K4ZnAs2 (space group R-3m), (0001)-plane biaxial strain: +2%, cell clamped out of plane by HSE06@PBE -> computed E_gap 1.3 eV
LiBO2 (space group I-42d), +1.5% biaxial strain in the (001) plane, other dimensions held by DFT (PBEsol) -> computed E_gap 7.2 eV; vs measured: unstrained LiBO2 (P21/c): optical gap = 7.56 eV (vacuum-UV transmission cutoff)
rock-salt BaSe (space group Fm-3m) by GW (G0W0@PBE) -> computed E_gap 3.1 eV; vs measured: band gap = 3.6 eV
rocksalt SrO (space group Fm-3m) by PBE0@PBE -> computed E_gap 5.8 eV; vs measured: band gap = 5.8 eV
HfSiSe (space group P4/nmm) by DFT-LDA -> computed E_gap 0.0 eV
B2AsN (space group P-4m2) by WC -> computed E_gap 0.0 eV
InGa2AlP4 (space group I-42m) by WC -> computed E_gap 1.5 eV
rock-salt CaO (space group Fm-3m), +3% uniaxial strain along [001] by HSE06@PBE -> computed E_gap 5.6 eV; vs measured: unstrained CaO (rocksalt, Fm-3m): band gap = 6.9 eV
CuRu3 (space group P4/mmm), cell parameters taken from CuAl3 by r2SCAN meta-GGA -> computed E_gap 0.0 eV
halite (NaCl), under uniaxial strain of +0.8% in the [110] direction by DFT-LDA -> computed E_gap 4.7 eV; vs measured: unstrained NaCl (NaCl structure, Fm-3m): band gap = 8.6 eV
galena (PbS) (space group Fm-3m) by rev-vdW-DF2 -> computed E_gap 0.5 eV; vs measured: band gap = 0.41 eV (cubic, 298 K)
zincblende CdSe by HSEsol -> computed E_gap 1.4 eV; vs measured: band gap = 1.7 eV (sphalerite, 300 K, direct)
C15 Laves phase BaRh2 by DFT (PBEsol) -> computed E_gap 0.0 eV; vs measured: band gap = 0 eV (C15, a metal, no gap)
Al2AsSb (space group P-4m2) by SCAN -> computed E_gap 1.0 eV
Ba2InVO6 (space group Fm-3m), cell parameters taken from Ba2InTaO6 by DFT (PBEsol) -> computed E_gap 1.6 eV
NaNCO (space group R3m), -1% biaxial strain in the (0001) plane by optB88-vdW -> computed E_gap 4.5 eV
NiAs-type MgSe (space group P63/mmc) by HSE06@PBE -> computed E_gap 3.4 eV; vs measured: MgSe (zinc blende, F-43m): band gap = 4.05 eV (300 K)
Sr3PbTe4 (space group Pm-3m) by DFT (PBEsol) -> computed E_gap 1.3 eV
Ga2AlN3 (space group I-4m2) by HSE06@PBE -> computed E_gap 3.8 eV; vs measured: Ga2AlN3 (alloy, P63mc): band gap = 4.09 eV (film, photoluminescence peak)
zincblende InP (space group F-43m) by GW (G0W0@PBE) -> computed E_gap 1.3 eV; vs measured: band gap = 1.34 eV (cubic, 293 K)
3C-SiC (space group F-43m), -3.6% biaxial strain in the (001) plane by GW (G0W0@PBE) -> computed E_gap 1.9 eV; vs measured: unstrained SiC (β, sphalerite, F-43m): band gap = 2.3 eV (298 K)
antifluorite Mg2Ge, cell parameters taken from Mg2Si by HSE06+D3(BJ) -> computed E_gap 0.5 eV; vs measured: unstrained Mg2Ge (Fm-3m): band gap = 0.57 eV (0 K, indirect)
ScInAl2N4 (space group R3m) by r2SCAN meta-GGA -> computed E_gap 2.0 eV
zinc-blende ZnSe (space group F-43m), -2.4% biaxial strain in the (001) plane by HSE06@PBE -> computed E_gap 2.4 eV; vs measured: unstrained ZnSe (cubic, F-43m): band gap = 2.67 eV (300 K)
AlInN2 (space group Cm) by r2SCAN+rVV10 -> computed E_gap 1.6 eV; vs measured: Al0.5In0.5N (alloy, wurtzite, P63mc): optical gap = 2.56 eV (film, sputtered on sapphire, degenerate n-type 10^20-10^21 cm-3, Burstein-Moss shifted)
antifluorite Li2S (space group Fm-3m) by mBJ -> computed E_gap 4.8 eV
tetragonal HfH2, -1.6% (001) biaxial strain by DFT-LDA -> computed E_gap 0.0 eV
marcasite FeS2 (space group Pnnm), +3% uniaxial strain along [001] by DFT-LDA -> computed E_gap 0.9 eV
CsICl2 (space group R-3m) by GW (G0W0@PBE) -> computed E_gap 4.5 eV
ZrInN2 (space group P4/mmm), superlattice, 1/1 stacking by WC -> computed E_gap 0.0 eV
TiAg (space group P4/nmm) by PW91 -> computed E_gap 0.0 eV
Ga3AlP4 (space group P3m1) by HSE06 hybrid DFT -> computed E_gap 2.2 eV